First-principles data

compound; symmetry; system; method; remark; result; expt.
monoclinic Ag2 Bi2 K3 Rb1; No. 6; -; r²SCAN; -; atomic volume 37 Å³/atom; -
rhombohedral ordered In₀.₈Al₀.₂P; No. 160; -; evGW@r2SCAN; -; calculated min. direct gap 1.868 eV; In0.8Al0.2P (P63mc): band gap 1.8 eV (nanostructure, 300 K, broad cathodoluminescence peak assigned to the shell)
orthorhombic Cd1 O6 Pt1 Sn2; No. 65; under uniaxial strain of +1.5% in the [001] direction, other dimensions fixed; TM; -; "mean density of states in a window of roughly ±0.2 eV centred on EF 0.078 states/eV per atom; energy difference ΔE with respect to the unstrained lattice 1.979 meV atom⁻¹; tension-positive uniaxial stress 3.855 GPa"; -
orthorhombic Cu3 Ni1; No. 47; -; r²SCAN; -; atomic volume 11 Å³/atom; -
trigonal Ge1 Mn5; No. 164; -; LDA; doubtful; atomic volume 11 Å³/atom; -
rhombohedral Mg1 Rh5; No. 155; at p = 6 GPa; PET-OMAD-S (machine-learned potential); without LO-TO splitting; highest phonon wavenumber at q = 0 (without LO–TO splitting) 352 cm^-1; -
orthorhombic Ir2 Pt1; No. 71; -; r²SCAN; -; atomic volume 15 Å³/atom; -
monoclinic As6 Mg4 Sb1 V1; No. 8; -; revM11; doubtful; calculated band-gap energy 5.2 eV; -